{"formula": "MgZr₃N", "sg": "#12", "xc": "r2SCAN", "mean atomic volume [Å³/atom]": 19}
{"formula": "K₃LuSi₃O₉", "sg": "#31", "xc": "r2SCAN", "mean atomic volume [Å³/atom]": 16, "observed": "volume 16.55 Å³/atom (diffraction)"}